Calculated properties

With WC, we obtain for Sc$_3$InGa$_2$N$_6$ [P3m1] (ε$_{biax}$ = -1.2% in the (0001) plane) a calculated electronic band gap of 0.95 eV.
With HSE06@PBE, we obtain for InAlO$_3$ [R32] (ε$_{biax}$ = +1.6% in the (11$\bar{2}$0) plane) a calculated electronic band gap of 4.01 eV.
With r2SCAN, we obtain for Ga$_3$SbAs$_2$ [I$\bar{4}$m2] a calculated electronic band gap of 0.43 eV.
Experimentally, SrTe (Fm-3m) has a smallest direct gap of 3.6 eV (optical spectroscopy). Calculations on rock salt strontium telluride [Fm$\bar{3}$m] with GLLB-SC yield a calculated electronic band gap of 3.33 eV.
With r2SCAN+rVV10, we obtain for PdNiSi$_4$ [R$\bar{3}$m] (in the CoNiSi$_4$ lattice) a calculated electronic band gap of 0.00 eV.
Calculations on Mg4CdO5 [I4/m] with PBE yield a calculated electronic band gap of 2.29 eV.
Calculations on PbSn$_5$C$_6$ [P3m1] with PBEsol yield a calculated electronic band gap of 0.38 eV.
Calculations on CuGaAsCl [Cc] (-0.75% uniaxial strain parallel to [010]) with LDA yield a calculated electronic band gap of 0.34 eV.
With r2SCAN, we obtain for Sc$_3$Co$_2$Ge$_3$ [Cmcm] (ε$_{biax}$ = +1% in the (001) plane) a calculated electronic band gap of 0.00 eV.
With HSE06@PBE, we obtain for In$_2$GeSiO$_7$ [Cm] (ε$_{biax}$ = -2% in the (001) plane) a calculated electronic band gap of 4.22 eV.
Calculations on Hf2ZrO6 [I4/mmm] (at 12 GPa) with HSE06@PBE yield a calculated electronic band gap of 5.62 eV.
Calculations on CsRbPtI$_6$ [F$\bar{4}$3m] (-2.4% (111) biaxial strain, out-of-plane dimension fixed) with HSE06@PBE yield a calculated electronic band gap of 1.05 eV.
Calculations on ordered In$_{0.25}$Ga$_{0.75}$Te$_{0.375}$Se$_{0.625}$ [P3m1] (strained +1.2% in shear between [1$\bar{1}$00] and [0001]) with HSE06@PBE yield a calculated electronic band gap of 1.06 eV.
In experiments on unstrained TiO2 (anatase, I41/amd), the band gap is 3.2 eV (bulk value). Calculations on titanium dioxide [Fm$\bar{3}$m] (in the ZrO$_2$ lattice) with BLYP yield a calculated electronic band gap of 0.97 eV.
Experiment gives VO2 (phase not stated) a band gap of 0.67 eV (semiconducting state, below transition). Calculations on rutile VO2 [P42/mnm] (started as P21/c) with MS2 yield a calculated electronic band gap of 0.00 eV.
When unstrained InS (orthorhombic, Pnnm) is measured, the band gap is 2.11 eV (single crystal, 10 K, optical absorption). With GW (G0W0@PBE), we obtain for orthorhombic indium monosulfide (strained +4.5% in shear between [100] and [001]) a calculated electronic band gap of 1.52 eV.
With PBE, we obtain for Cu6InBi [Pmm2] (+3.6% biaxial strain in the (001) plane) a calculated electronic band gap of 0.00 eV.
With r2SCAN, we obtain for CrTi$_2$VC$_4$ [C2/m] (ε$_{biax}$ = -0.8% in the (100) plane) a calculated electronic band gap of 0.00 eV.
Calculations on Hf$_3$SnO$_8$ [P$\bar{4}$m2] with PBE0@PBE yield a calculated electronic band gap of 4.61 eV.
With r2SCAN, we obtain for HfTaAlC [P-3m1] (P-3m1 order with 17% unlike pairs) a calculated electronic band gap of 0.00 eV.
Calculations on Fe$_4$Ta$_2$O$_9$ [P$\bar{3}$c1] (ε$_{biax}$ = -1.5% in the (0001) plane) with PBE yield a calculated electronic band gap of 0.00 eV.
Calculations on ZnSnO2 [P21/m] with RPBE+D3 yield a calculated electronic band gap of 0.91 eV.
Experiment gives YTaO4 (P2/c) an optical gap of 5.1 eV (at an unstated temperature, from absorption and luminescence, on a powder). With r2SCAN+rVV10, we obtain for M'-YTaO4 [P2/c] (started as P2/c) a calculated electronic band gap of 4.49 eV.
In experiments on unstrained FeP2 (C18, Pnnm), the band gap is 0.4 eV. Calculations on marcasite-type iron diphosphide [Pnnm] (ε$_{biax}$ = +1.5% in the (001) plane) with PBEsol yield a calculated electronic band gap of 0.30 eV.